Computed values

compound & symmetry & case & theory & remark & theoretical band gap [eV] & experiment \\
\hline
Tl$_{6}$SI$_{4}$ & P4/mnc & - & B3LYP & it relaxed far from the starting structure & 3.07 & band gap 2.1 eV \\
Ba$_{6}$Al$_{4}$(B$_{6}$O$_{13}$)(B$_{6}$O$_{14}$)(BO$_{3}$)$_{2}$ & P$\bar{1}$ & structure relaxed at the r²SCAN level & HISS & - & 7.17 & - \\
half-Heusler YPtSb & - & structure relaxed at the r²SCAN level & HISS & - & 0.90 & band gap 0.16 eV (high-temperature resistivity) \\
Tl$_{2}$Hg$_{3}$Se$_{4}$ & C2/c & lattice parameters and atomic positions from r2SCAN+rVV10 & G₀W₀@HSE06 & - & 2.06 & optical gap 1.57 eV (at an unstated temperature) \\
Sr$_{2}$SnS$_{3}$F$_{2}$ & Pnma & structure relaxed at the r²SCAN level & G₀W₀@PBE & - & 3.67 & Sr2SnS3F2 (orthorhombic): band gap 3.06 eV \\
frohbergite (FeTe$_{2}$) & - & - & hybrid DFT (HSE06) & - & 1.32 & band gap 0.92 eV (thermal gap) \\
Ba5Ta4O15 & P-3m1 & on the r2SCAN structure & r²SCAN's gap plus its shift to 300 K, by r²SCAN's harmonic phonons, and in part a learned potential's expansion of a structure that it relaxed and DFT didn't & - & 3.06 & optical gap 3.97 eV (hexagonal layered perovskite, powder, 298 K, UV-vis diffuse reflectance) \\
ErVO4 & I41/amd & - & B3LYP & 4f levels left out & 4.77 & - \\
tetragonal Ru$_{2}$Ge$_{3}$ & - & structure relaxed at the r²SCAN level & r²SCAN0 & - & 1.50 & band gap 0.34 eV (tetragonal (high-temperature), high-temperature phase, from resistivity, resistivity vs temperature) \\
Ruddlesden–Popper Sr$_{3}$Ti$_{2}$O$_{7}$ & - & structure relaxed at the r²SCAN level & B3LYP & - & 3.75 & band gap 3.2 eV (layered perovskite) \\
Ca$_{3}$WO$_{6}$ & P2$_{1}$/c & - & rev-vdW-DF2 & - & 3.18 & band gap 3.6 eV (powder, diffuse reflectance) \\
Pb$_{4}$(BO$_{3}$)$_{2}$(SO$_{4}$) & P2$_{1}$/c & - & B3LYP & - & 4.61 & band gap 4.03 eV (monoclinic) \\
spinel CdSc$_{2}$S$_{4}$ & - & - & B3LYP & - & 2.34 & optical gap 2.3 eV (spinel, optical absorption) \\
marcasite-type OsP$_{2}$ & Pnnm & structure relaxed at the r²SCAN level & r²SCAN0 & - & 2.16 & band gap 1.13 eV (powder, 298 K, diffuse reflectance) \\
BeSO$_{4}$ & I$\bar{4}$ & - & revTPSS & - & 7.32 & - \\
Cd$_{4}$P$_{2}$I$_{3}$ & Pbca & - & AM05 & - & 1.55 & - \\
wolframite-type MgWO$_{4}$ & P2/c & structure relaxed at the r²SCAN level & HLE17 & - & 3.38 & band gap 4.06 eV (wolframite, monoclinic) \\
Pr$_{3}$Ga$_{3}$Ge$_{2}$O$_{10}$S$_{3}$ & P$\bar{6}$2c & structure relaxed at the r²SCAN level & r²SCAN0 & 4f levels left out & 5.62 & - \\
CaC2-type BaO$_{2}$ & - & - & r²SCAN+D4 & - & 2.69 & - \\
NaH & Fm-3m & - & OFR2 & - & 4.11 & - \\
argyrodite-type Ag$_{7}$AsS$_{6}$ & - & structure relaxed at the r²SCAN level & PBE0 & - & 2.18 & - \\
FeSi-type OsSi & - & - & rVV10 & - & 0.50 & band gap 0.34 eV (cubic) \\
CsSnI3 & Pnma & - & HSEsol & it relaxed far from the starting structure & 0.90 & - \\
Ag$_{2}$MoI$_{4}$O$_{14}$ & C2/c & structure relaxed at the r²SCAN level & DD-RSH-CAM with spin-orbit coupling & - & 4.38 & - \\
CdGeP$_{2}$ chalcopyrite & - & - & RPBE & - & 0.56 & band gap 1.72 eV (chalcopyrite) \\
Na$_{2}$In$_{2}$GeS$_{6}$ & Cc & - & RPBE & - & 2.25 & band gap 3.17 eV (powder, 298 K, UV-vis diffuse reflectance) \\
CsLu$_{7}$Se$_{11}$ & Cmce & lattice parameters and atomic positions from r2SCAN+rVV10 & r²SCAN0 & - & 3.18 & - \\
ThOS & P4/nmm & - & DFT (PBEsol) & - & 0.91 & band gap 2.22 eV (single crystal, single-crystal optical absorption) \\
Li$_{2}$In$_{2}$GeSe$_{6}$ & Cc & - & SCAN & - & 1.56 & band gap 2.3 eV (powder) \\
LaCuOTe & P4/nmm & - & vdW-DF2 & - & 1.37 & band gap 2.3 eV (ZrCuSiAs type, direct) \\
Cs$_{2}$Cd$_{3}$Te$_{4}$ & Ibam & lattice parameters and atomic positions from r2SCAN+rVV10 & hybrid DFT (HSE06) & - & 2.47 & band gap 2.45 eV (single crystal, direct, undoped) \\
Cd$_{2}$Re$_{2}$O$_{7}$ & Fd$\bar{3}$m & - & r²SCAN+rVV10 & - & 0.00 & band gap 0 eV (pyrochlore, a metal, no gap) \\